Q: What does optB88-vdW give for Sn2Ta (Fddd) (remark: doubtful: it includes the strain energy of another functional's geometry)?
A: The heat of formation is 0.0 eV per atom.

Q: What does HSEsol give for Ti7HfO16 (P1) (ε_[001] = +1%, uniaxial)?
A: The calculated lowest direct band-gap energy E_dir is 3.872 eV.

Q: What does r²SCAN give for CrMgRbCl6 (P312) (↑↓↑↓ spin stacking of (10-11) planes)?
A: The largest local magnetic moment (spin contribution) is 2.946 μ_B and the energy referenced to the state obtained from a ferromagnetic (FM) initial guess is 0.21 meV per Cr atom.

Task: estimate the MACE-MPA-0 (machine-learned potential) result for PdNiPt2Ge2 (P-4m2).
Answer: volume per atom 15 A^3/atom

As measured, unstrained AlCuS2 (I-42d) has a volume of 18.38 Å³/atom (diffraction).
Q: What does PET-MAD-S 1.6 (machine-learned potential) give for chalcopyrite AlCuS2 ((001) plane strained biaxially by -1%)?
A: The volume per atom is 18 A^3/atom.

Task: estimate the MACE-MPA-0 (machine-learned potential) result for TaW4ZrN6 (P-6m2) (remark: without LO-TO splitting).
Answer: highest phonon wavenumber at q = 0 (without LO–TO splitting) 553 1/cm

Task: estimate the PBEsol result for AuCaBa2 (Pmmn) ((100) plane strained biaxially by -1.6%).
Answer: volume per atom 41 A^3/atom

Task: estimate the evGW0@r2SCAN result for AlGaAs2 (P3m1).
Answer: calculated band-gap energy 1.8 eV